First-principles data

crystal	space group	case	theory	result	expt.
1T-PdSe2	P-3m1, No. 164	uniaxial [0001] strain of -2.4%	DFT (r2SCAN)	unit-cell edge length a 3.774 Å; cell parameter along the c axis 4.911 Å; ρ_calc 7.245 g/cm³; nearest-neighbor distance averaged over all atoms 2.529 Å; distance from selenium to the closest atom in its first coordination shell 2.529 Å; maximum first-shell bond length around selenium 2.529 Å	unstrained PdSe2 (distorted pyrite-type orthorhombic, Pbca): density 6.77 g/cm³
C6H4BBrO2	C2/c, No. 15	-0.75% biaxial strain parallel to (001)	HSE06+D3	unit-cell edge length a 10.59 Å; b lattice parameter 10.03 Å; cell parameter along the c axis 7.284 Å; ρ_calc 1.957 g/cm³; nearest-neighbor distance averaged over all atoms 1.244 Å; distance from hydrogen to the closest atom in its first coordination shell 1.081 Å	C6H4BBrO2 (C2/c): a = 10.725, b = 10.068, c = 7.208 Å (120 K, X-ray diffraction, on the paper's own axes)
RbGaHf2O6	P4/mmm, No. 123	+4.5% biaxial strain parallel to (110)	DFT (r2SCAN)	unit-cell edge length a 6.037 Å; cell parameter along the c axis 4.225 Å; ρ_calc 6.573 g/cm³; nearest-neighbor distance averaged over all atoms 2.097 Å; distance from gallium to the closest atom in its first coordination shell 1.888 Å; maximum first-shell bond length around gallium 1.956 Å	-
ordered ScSi0.25Ge0.75	Cm, No. 8	Imm2 site ordering	DFT (r2SCAN)	unit-cell edge length a 8.027 Å; b lattice parameter 7.482 Å; cell parameter along the c axis 5.407 Å; ρ_calc 4.689 g/cm³; nearest-neighbor distance averaged over all atoms 2.656 Å	-
PbSiC2	Pmm2, No. 25	external pressure of 1 GPa	r2SCAN+rVV10	unit-cell edge length a 2.667 Å; b lattice parameter 3.125 Å; cell parameter along the c axis 7.374 Å; ρ_calc 7.007 g/cm³; nearest-neighbor distance averaged over all atoms 1.887 Å; distance from lead to the closest atom in its first coordination shell 2.520 Å	-
Mn2Fe3Zn4	P-3m1, No. 164	external pressure of 12 GPa	DFT (r2SCAN)	unit-cell edge length a 4.071 Å; cell parameter along the c axis 7.445 Å; ρ_calc 8.374 g/cm³; nearest-neighbor distance averaged over all atoms 2.441 Å; mean bond length between the Zn site and its 14 nearest neighbours 2.655 Å	-
monoclinic AlNbO4	-	-	DFT (r2SCAN)	unit-cell edge length a 12.13 Å; b lattice parameter 3.764 Å; cell parameter along the c axis 6.481 Å; ρ_calc 4.334 g/cm³; nearest-neighbor distance averaged over all atoms 1.858 Å; β (conventional cell) 107.8 deg	a = 12.156, b = 3.735, c = 6.489 Å (X-ray powder diffraction, on the paper's own axes)
C12H8Br2AuN4	P-1, No. 2	external pressure of 2.5 GPa	r2SCAN+D3(BJ)	unit-cell edge length a 6.680 Å; b lattice parameter 7.065 Å; cell parameter along the c axis 7.723 Å; ρ_calc 3.142 g/cm³; nearest-neighbor distance averaged over all atoms 1.284 Å; distance from hydrogen to the closest atom in its first coordination shell 1.079 Å	-
BaNi4O8	R-3m	-	DFT (r2SCAN)	unit-cell edge length a 5.669 Å; cell parameter along the c axis 19.03 Å; ρ_calc 4.704 g/cm³; nearest-neighbor distance averaged over all atoms 1.946 Å	-
In2AlP3	C2/m	+0.75% biaxial strain in the (001) plane	DFT (r2SCAN)	unit-cell edge length a 6.165 Å; b lattice parameter 4.519 Å; cell parameter along the c axis 8.679 Å; ρ_calc 4.841 g/cm³; nearest-neighbor distance averaged over all atoms 2.516 Å; distance from phosphorus to the closest atom in its first coordination shell 2.283 Å	-
Pt4Ag2InGa	P4/mmm	-2% biaxial strain in the (001) plane	DFT (r2SCAN)	unit-cell edge length a 2.886 Å; cell parameter along the c axis 30.63 Å; ρ_calc 15.38 g/cm³; nearest-neighbor distance averaged over all atoms 2.750 Å; distance from silver to the closest atom in its first coordination shell 2.882 Å; maximum first-shell bond length around silver 2.910 Å	-
Bi6O8S	R-3, No. 148	external pressure of 5 GPa	DFT (PBEsol)	unit-cell edge length a 6.574 Å; cell parameter along the c axis 19.16 Å; ρ_calc 9.823 g/cm³; nearest-neighbor distance averaged over all atoms 2.225 Å; distance from bismuth to the closest atom in its first coordination shell 2.151 Å; change in cell volume -8.405 %	-
MoO3	Cmcm, No. 63	+1.6% biaxial strain parallel to (100)	r2SCAN+rVV10	unit-cell edge length a 3.740 Å; b lattice parameter 14.18 Å; cell parameter along the c axis 3.792 Å; ρ_calc 4.752 g/cm³; nearest-neighbor distance averaged over all atoms 1.797 Å; distance from oxygen to the closest atom in its first coordination shell 1.668 Å	unstrained MoO3 (Pnma): density 4.696 g/cm³ (299 K)
PtIrGeSi	Pm	+0.75% biaxial strain in the (010) plane	DFT (r2SCAN)	unit-cell edge length a 5.576 Å; b lattice parameter 3.579 Å; cell parameter along the c axis 6.180 Å; ρ_calc 13.14 g/cm³; nearest-neighbor distance averaged over all atoms 2.440 Å; distance from platinum to the closest atom in its first coordination shell 2.431 Å	-
HfVS4	P-3m1, No. 164	-	rVV10	unit-cell edge length a 3.509 Å; cell parameter along the c axis 11.46 Å; ρ_calc 4.859 g/cm³; nearest-neighbor distance averaged over all atoms 2.485 Å	-
Mg3HfTi2Pd6	Cmmm, No. 65	-	DFT (r2SCAN)	unit-cell edge length a 4.488 Å; b lattice parameter 13.47 Å; cell parameter along the c axis 6.544 Å; ρ_calc 8.274 g/cm³; nearest-neighbor distance averaged over all atoms 2.718 Å	-